DFT results

Within PBEsol, a neutral Cs vacancy in CsRbO (space group I-4m2) (under -0.5% of biaxial strain in the (001) plane, 24-atom cell) is found to have a calculated widest gap near the Fermi level of 1.575 eV and a calculated gap between filled and empty levels of 0.000 eV.
Experimentally, AlH3 (R-3c) has an optical gap of 3.72 eV (powder, UV-vis diffuse reflectance absorption edge). Within LDA, AlH3 (space group Pnnm) is found to have a calculated widest gap near the Fermi level of 2.823 eV and a calculated gap between filled and empty levels of 2.823 eV.
Within HSE06, a Br atom occupying a Te lattice site in a sheet of MoSTe (1 out of 12) is found to have a calculated widest gap near the Fermi level of 1.037 eV and a largest spin moment on one atom of 0.196 μB.
The neutral Al vacancy (next to 3 As and 1 Sb) in ordered AlAs0.5Sb0.5 (space group R3m) (+1.5% equibiaxial strain in (0001) ∥ cubic {111}, supercell size: 52 atoms) was studied in LDA, where its calculated widest gap near the Fermi level equals 0.554 eV and its calculated gap between filled and empty levels equals 0.000 eV.
Measurements on Mo0.25W0.75S2 (alloy, P63/mmc) find an optical gap of 1.9 eV (1 layer, reflectance contrast at room temperature). Within r²SCAN, a neutral Li interstitial in W3MoS8 (space group Pmm2) (24-atom cell) is found to have a calculated widest gap near the Fermi level of 0.917 eV and a calculated gap between filled and empty levels of 0.000 eV.
A neutral Ta antisite on the Nb site in Li2TaNbO6 (space group R3) (supercell of 40 atoms) was studied in PBE0@PBE, where its calculated widest gap near the Fermi level equals 6.178 eV and its calculated gap between filled and empty levels equals 6.178 eV.
Within r²SCAN, C substituting for N (site 4 of 4) in ScAl5N6 (space group R3) (1 in 12) is found to have a calculated widest gap near the Fermi level of 3.127 eV and a calculated gap between filled and empty levels of 0.243 eV.
Measurements on LiNbO3 (R3c) find a band gap of 4.0 eV (trigonal). Within LDA, trigonal LiNbO3 is found to have a calculated widest gap near the Fermi level of 3.397 eV and a calculated gap between filled and empty levels of 3.397 eV.
Within HSE06, a neutral N vacancy (site 2 of 4) in InAl3N4 (space group P3m1) (32-atom cell) (remark: doubtful) is found to have a calculated widest gap near the Fermi level of 1.773 eV, a net spin moment of the cell of 0.500 μB and a largest spin moment on one atom of 0.036 μB.
In the lab, GaS (P63/mmc) shows a band gap of 2.59 eV (beta polytype, hexagonal, 77 K). beta-GaS (space group P63/mmc) was studied in PBE0, where its calculated widest gap near the Fermi level equals 3.060 eV and its calculated gap between filled and empty levels equals 3.060 eV.
A Cl atom occupying a S lattice site (site 4 of 5) in W2Mo2S5Se3 (space group P3m1) (1 out of 15) was studied in r2SCAN+D3(BJ), where its calculated widest gap near the Fermi level equals 0.747 eV and its calculated gap between filled and empty levels equals 0.000 eV.
Measurements on AgRhO2 (R-3m) find a band gap of 1.7 eV (powder, diffuse reflectance). Within r2SCAN0, delafossite AgRhO2 (space group R-3m) is found to have a calculated widest gap near the Fermi level of 3.147 eV and a calculated gap between filled and empty levels of 3.147 eV.
Experimentally, AlN (P63mc) has a band gap of 6.2 eV (2H, direct). Within PBE0@PBE, wurtzite AlN (space group P63mc) is found to have a calculated widest gap near the Fermi level of 6.372 eV and a calculated gap between filled and empty levels of 6.372 eV.
A P atom occupying a Se lattice site (site 2 of 5) in Cd3Mg3SSe5 (space group P3m1) (1 out of 20) was studied in PBE (remark: doubtful: the moment doesn't fit the electron count, so bands are partly filled on this k-mesh), where its calculated widest gap near the Fermi level equals 0.945 eV and its calculated gap between filled and empty levels equals 0.000 eV.
In experiments on undoped ZnSe0.5Te0.5 (alloy, F-43m), the band gap is 2.12 eV. Within HSE06, a neutral Zn vacancy (next to 1 Se and 3 Te) in Zn2SeTe (space group P3m1) (36-atom cell) (remark: doubtful: differences from other cells or methods may come from unequal k-meshes, smearings or other settings) is found to have a calculated widest gap near the Fermi level of 0.943 eV, a calculated gap between filled and empty levels of 0.370 eV, a net spin moment of the cell of 2 μB and a largest spin moment on one atom of 0.264 μB.
Within HSE06@PBE, Sn2GeSiO8 (space group Pm) is found to have a calculated widest gap near the Fermi level of 3.353 eV and a calculated gap between filled and empty levels of 3.353 eV.
Within HSE03, the neutral Kr interstitial in rhombohedral FeF3 (supercell of 32 atoms) (remark: not the ground state; doubtful: the run may have ended in a false, metastable or unconverged electronic or spin state) is found to have a calculated widest gap near the Fermi level of 1.770 eV, a calculated gap between filled and empty levels of 1.770 eV, a net spin moment of the cell of 38 μB and a largest spin moment on one atom of 4.395 μB.
Within HSE06@PBE, As substituting for Zn in Mg2ZnSSe2 (space group I-4m2) (20% As) is found to have a calculated widest gap near the Fermi level of 1.298 eV, a calculated gap between filled and empty levels of 0.952 eV, a net spin moment of the cell of 1 μB and a largest spin moment on one atom of 0.221 μB.
A sheet of BN was studied in HSE06, where its calculated widest gap near the Fermi level equals 5.595 eV and its calculated gap between filled and empty levels equals 5.595 eV.
Br substituting for S in Li2AgNbS4 (space group P-42m) (6.25% Br) was studied in HSE06@PBE, where its calculated widest gap near the Fermi level equals 1.987 eV, its calculated gap between filled and empty levels equals 1.288 eV, its net spin moment of the cell equals 1 μB and its largest spin moment on one atom equals 0.423 μB.
Te substituting for As (site 2 of 3) in Al2PAs (space group Pm) (1 in 6) was studied in HSE06, where its calculated widest gap near the Fermi level equals 1.756 eV and its calculated gap between filled and empty levels equals 0.000 eV.
A P atom occupying an O lattice site in ilmenite-type LiAsO3 (space group R-3) (1 out of 24) was studied in PBEsol (remark: doubtful: the cells may differ in a second way, such as a distortion that only some of them made, so their differences needn't come from the stated change), where its calculated widest gap near the Fermi level equals 0.814 eV and its calculated gap between filled and empty levels equals 0.814 eV.
Within PBEsol, a Ba atom occupying a Sr lattice site (6-fold site) in Sr2PH (space group P3m1) (1 out of 18) is found to have a calculated widest gap near the Fermi level of 1.504 eV and a calculated gap between filled and empty levels of 1.504 eV.
Within r2SCAN0, Al substituting for Ga (6-fold site) in α-Ga4GeO8 (space group C2/m) (1 in 8) is found to have a calculated widest gap near the Fermi level of 5.550 eV and a calculated gap between filled and empty levels of 5.550 eV.
Na2Zn3Te4 (space group P-43m) was studied in PBEsol, where its calculated widest gap near the Fermi level equals 0.930 eV and its calculated gap between filled and empty levels equals 0.930 eV.
When undoped ZrO2 (phase not stated) is measured, the band gap is 5.83 eV. A Hf atom occupying a Zr lattice site in anatase-type ZrO2 (1 out of 18) was studied in HSE06, where its calculated widest gap near the Fermi level equals 5.570 eV and its calculated gap between filled and empty levels equals 5.570 eV.
Within HSE06+D3(BJ), neutral interstitial Se in antifluorite Li2Se (supercell of 48 atoms) is found to have a calculated widest gap near the Fermi level of 3.100 eV and a calculated gap between filled and empty levels of 3.100 eV.
Within r2SCAN+rVV10, ordered ZnS0.5Se0.5 (space group P3m1) is found to have a calculated widest gap near the Fermi level of 2.053 eV and a calculated gap between filled and empty levels of 2.053 eV.
Al2InGaO6 (space group P-3m1) was studied in PBE, where its calculated widest gap near the Fermi level equals 2.909 eV and its calculated gap between filled and empty levels equals 2.909 eV.
Within PBE, an atomically thin sheet of Bi2Sb2SeSTe4 is found to have a calculated widest gap near the Fermi level of 0.800 eV and a calculated gap between filled and empty levels of 0.800 eV.
LiAg3O2 (space group Ibam) was studied in PBE, where its calculated widest gap near the Fermi level equals 0.764 eV and its calculated gap between filled and empty levels equals 0.764 eV.
ordered In0.5Ga0.5Se (space group P3m1) was studied in HSE06+D3(BJ), where its calculated widest gap near the Fermi level equals 1.132 eV and its calculated gap between filled and empty levels equals 1.132 eV.